DFT-r2SCAN predicts that Sr$_3$Ga$_2$Ge$_2$ (Immm) has an Im ε$_{inter}$ at ħω = 0.5 eV of 3.3, an Im ε$_{inter}$ at ħω = 0.75 eV of 3.3, an Im ε$_{inter}$ at ħω = 1 eV of 10, an Im ε$_{inter}$ at ħω = 1.25 eV of 12, an Im ε$_{inter}$ at ħω = 1.5 eV of 11 and an Im ε$_{inter}$ at ħω = 2 eV of 14.
DFT-r2SCAN gives NiB (P212121) a heat of formation of -0.1 eV atom⁻¹. In the lab, NiB (Cmcm) shows a formation enthalpy of -46 kJ/mol (quoted from thermochemical reference data).
DFT-r2SCAN predicts that BaPdPtGa (R3m) has a Drude plasma frequency of 4.43 eV, a root-mean-square Fermi velocity of 6.43 ×10⁵ m/s, a ρ$_0$ × λ of 17.4 ×10⁻¹⁶ Ω m², a lowest plasma frequency ω$_p$ of 2.22 eV, a maximum plasma energy ħω_p of 5.20 eV and a resistivity–mean free path product along the best axis of 13.2 ×10⁻¹⁶ Ω m².
r²SCAN shifted to the HSE06 gap gives CuScSnS$_3$ (Cmc2$_1$) a refractive index along the a axis at 589 nm of 3.48, a refractive index at 589 nm for light polarized along b of 3.46 and a refractive index at 589 nm for light polarized along c of 3.52.
r²SCAN+U gives Na$_2$PbNpF$_8$ (Pmmm) an E$_{hull}$ of 26 meV/atom and a density of 5.98 g/cc.
DFT-r2SCAN predicts that Ca2Au2Ge (C2/c) has a computed band gap with SOC of 0.00 eV.
DFT-r2SCAN gives Pt$_2$Au (P$\bar{3}$m1) (remark: metallic, and in good metals electrons carry most of the heat) an electronic contribution to the thermal conductivity at 300 K (Wiedemann–Franz law) of 70 W m⁻¹ K⁻¹, a bulk modulus divided by modulus of rigidity of 5.16, a v$_l$ of 3.76 km s⁻¹, a transverse wave speed c$_T$ of 1.48 km s⁻¹, a Debye sound velocity v$_D$ of 1.67 km s⁻¹, a θ$_D$ of 198 K and a minimum phonon thermal conductivity of 0.59 W m⁻¹ K⁻¹.
DFT-r2SCAN predicts that La$_3$Cu$_2$In$_4$ (C2/m) has a saturation magnetization of 0.032 T and a spin polarization of the density of states at the Fermi level of 37 %.
r²SCAN+U gives LiFe3O4 (P-1) a hole effective mass along [10$\bar{1}$] of 1.6 m_0 and a hole effective mass at 4° from [1$\bar{1}$0] of 24 m_0.
r²SCAN+rVV10 gives Ba3SmInS6 (R-3c) a bulk modulus divided by modulus of rigidity of 1.76, a v$_l$ of 4.42 km s⁻¹, a transverse wave speed c$_T$ of 2.51 km s⁻¹, a Debye sound velocity v$_D$ of 2.79 km s⁻¹, a θ$_D$ of 278 K and a minimum phonon thermal conductivity of 0.59 W m⁻¹ K⁻¹.
DFT-r2SCAN predicts that Rh$_4$Zn$_3$Al (P4/mmm) has a free-carrier plasma energy without interband screening of 6.23 eV, a lowest unscreened intraband plasma energy over electric-field directions of 5.36 eV, a lowest plasmon energy ħω_pl of 19.59 eV, a −ε$_1$/ε$_2$ at 633 nm of 0.04, a fraction of incident sunlight absorbed by an opaque specimen of 38 % and a visible light transmittance of a 10 nm film of 30 %.
r²SCAN+rVV10 shifted to the HSE06 gap predicts that TlLuGeS$_3$ (P2$_1$/m) has a computed absorption onset relative to the band gap of 0.30 eV, a photon energy at which the direct absorption coefficient reaches 10 μm⁻¹ of 2.47 eV, an α at 589 nm (direct transitions only) of 4.7 per μm and an ideal PCE at 0.5 μm absorber thickness (direct transitions only) of 20.4 %.
DFT-r2SCAN predicts that Hf$_2$Ni$_2$Pd$_2$InAl (P$\bar{4}$m2) has a heat of formation of -0.6 eV atom⁻¹.
DFT-r2SCAN gives La4AuZn (Pnma) an atomic volume of 31 Å^3/atom.
r²SCAN+rVV10 shifted to the HSE06 gap predicts that TlPuTe2 (R-3m) has a computed absorption onset relative to the band gap of 0.84 eV, a photon energy at which the direct absorption coefficient reaches 10 μm⁻¹ of 2.26 eV, an α at 589 nm (direct transitions only) of 2.0 per μm and an ideal PCE at 0.5 μm absorber thickness (direct transitions only) of 11.1 %.
r²SCAN+rVV10 gives C$_{22}$H$_{32}$N$_2$O$_{11}$ (P1) a C$_{44}$ of 6.1 GPa, a C$_{55}$ of 6.4 GPa, a C$_{66}$ of 6.4 GPa, a C$_{14}$ of -0.9 GPa, a C$_{15}$ of 0.9 GPa and a C$_{16}$ of -0.9 GPa.
DFT-r2SCAN gives HgBeO$_2$ (I$\bar{4}$2d) an energy spacing of the two uppermost valence bands of 0.14 eV.
r²SCAN+rVV10 predicts that C$_{10}$H$_{10}$O$_5$Pb (P$\bar{1}$) has a bulk modulus B of 18 GPa.
r²SCAN + spin-orbit coupling predicts that Sc5CoRh4 (P4/mmm) has a m$_L$(Co) with spins along the c direction of 0.039 μ_B and a Co orbital moment for magnetization along the a axis of 0.040 μ_B.
DFT-r2SCAN predicts that SrCaNi$_4$Si$_2$ (P$\bar{6}$m2) has a L* of 74, a CIE a* of 1, a b* of -2 and a chroma (C*$_{ab}$) of 2.
r²SCAN shifted to the HSE06 gap gives Na$_2$BaNpF$_8$ (I$\bar{4}$m2) a n(0) of 1.48, a clamped-ion dielectric permittivity ε(∞) of 2.20, a n(589 nm) of 1.49, a static electronic birefringence of 0.007, a birefringence at 589 nm of 0.007 and an Abbe value of 81.
DFT-r2SCAN predicts that RbNa$_3$(O$_2$)$_4$ (I4/mmm) has a magnetic moment per atom of 0.3 μ_B/atom.
DFT-r2SCAN gives SrAgAlGe$_2$ (I$\bar{4}$m2) a reflectivity for light of wavelength 450 nm of 56 %, a reflectivity for light of wavelength 550 nm of 48 %, a reflectivity for light of wavelength 633 nm of 45 % and a reflectivity for light of wavelength 650 nm of 45 %.
DFT-r2SCAN gives MgInTiS$_4$ (Imma) a largest spin magnetic moment in an atom-centered sphere of 0.76 μ_B, an average spin splitting in the highest 1 eV of occupied states of 0.012 eV, an avg. spin splitting (CBM to CBM + 1 eV) of 0.076 eV and an energy difference E$_{non}$-AM − E$_{AM}$ between the most stable non-altermagnetic and altermagnetic orders of 2.3 meV per magnetic atom.